DFT results

When a neutral Sc-on-Mo antisite defect in rhombohedral ScMo₂Fe₉ (R-3m) (36-atom cell, chemical potentials of the pure elements) is calculated with SevenNet-l3i5 (machine-learned potential), the defect formation energy is -0.98 eV.

We ran DFT-LDA on tetragonal Ti₂PdSi₂ (P4/mbm) and found that its density of states within about 0.4 eV of the Fermi level is 0.583 states/eV per atom.

In the lab, bulk SnSe (orthorhombic distorted rock salt) shows a band gap of 0.9 eV (300 K, indirect). When the (110) surface of rock-salt SnSe (Fm-3m) (10.5 Å film) is calculated with DFT (PBEsol), the calculated band gap is 0.00 eV.

Experimentally, AgCu2PS4 (Pmn21) has a = 7.632, b = 6.292, c = 6.176 Å (single crystal, 293 K, single-crystal X-ray diffraction, on the paper's own axes). We ran DFT (r2SCAN) on orthorhombic AgCu₂PS₄ (Pmn2₁) and found that its lattice constant a is 7.630 Å, its lattice constant b is 6.270 Å and its lattice constant c is 6.175 Å.

When Mg substituting for Na in NaHF2 (Pnnm) (1 in 8) is calculated with hybrid DFT (HSE06), the calculated widest gap near the Fermi level is 8.841 eV and the calculated gap between filled and empty levels is 0.000 eV.

When a Sn atom occupying an As lattice site in orthorhombic Na₃AlAs₂ (Ibam) (1 in every 16 substituted) is calculated with DFT-LDA, the net spin moment of the cell is 1 μB and the largest spin moment on one atom is 0.396 μB.

When a Sn atom occupying a Tl lattice site in trigonal YPdTl (P31m) (1 in every 9 substituted) is calculated with r2SCAN+D3(BJ)-ATM, the density of states within about 0.4 eV of the Fermi level is 0.548 states/eV per atom.

We ran hybrid DFT (HSE06) on the (0 1 0) orthorhombic silver indium selenide surface (film thickness 8.5 Å) and found that its mean distance to the nearest neighbour is 2.555 Å, its distance between the film's outermost nuclei is 7.322 Å and its shortest distance between two atoms is 2.472 Å.